Computed values

According to r2SCAN, diyttrium tritelluride (Y$_2$Te$_3$) (space group Fddd) has a volume of 35 Å³/atom.

According to r2SCAN, CoTiO3 (space group R-3) has a volume of 10 Å³/atom. Experiment gives CoTiO3 (R-3) a volume of 10.31 Å³/atom (diffraction).

At the r2SCAN level, full-Heusler ScAu$_2$Al shows a volume of 18 Å³/atom.

At the r2SCAN level, Ce3Al4Si6 (space group P-3m1) shows a volume of 21 Å³/atom.